PET-OMAD-S (machine-learned potential) gives Ga4NP3 [P-4m2] (shear strain of +4.5% between the [100] and [001] directions) an energy relative to the unstrained cell of 7.355 meV/atom and a shear stress of 2.967 GPa.
PBEsol predicts that tetragonal BTO (-0.75% (100) biaxial strain) has a volume of 12.6 Å³ per atom. When unstrained BaTiO3 (P4mm) is measured, the volume is 12.86 Å³/atom (diffraction).
PBEsol predicts that CdPb3TeSe3 [Cm] (remark: doubtful) has a volume of 29.6 Å³ per atom.
PBEsol gives In4PAs3 [Pmm2] (+1.2% (001) biaxial strain) a volume of 27.8 Å³ per atom.
PET-MAD-S 1.6 (machine-learned potential) gives R8 germanium (P = 2.5 GPa) a volume of 20.1 Å³ per atom. As measured, Ge (Fd-3m) at ambient pressure has a volume of 22.64 Å³/atom (298 K, diffraction).
Tersoff (force field) predicts that Ge9Si [R3m] (+1% uniaxial strain along [11-20]) has a volume of 22.5 Å³ per atom.
PBE gives beta-silicon carbide an energy relative to the P63mc structure of 0.64 meV/atom.
MACE-MPA-0+D3(BJ) (machine-learned potential) gives AlInGa2O6 [R3] a lowest optical phonon at the zone centre (negative if imaginary) of 147.2 cm⁻¹.
PBEsol gives ZrNb5CN5 [P4mm] (under uniaxial strain of -1.6% in the [001] direction) a mean transverse strain of 0.263 %.
PBE+U gives NaGdVO4 [Pbcm] a magnetic moment of 0.00 μB per atom.
PET-OMat-S (machine-learned potential) predicts that orthorhombic MgSiN2 [Pna21] (+1.2% uniaxial strain along [010]) has a lowest optical phonon at the zone centre (negative if imaginary) of 216.2 cm⁻¹.
HSE06@PBE predicts that Ga4AlP5 [Imm2] (-1.5% biaxial strain in the (010) plane, other dimensions held) has a calculated band gap of 2.16 eV.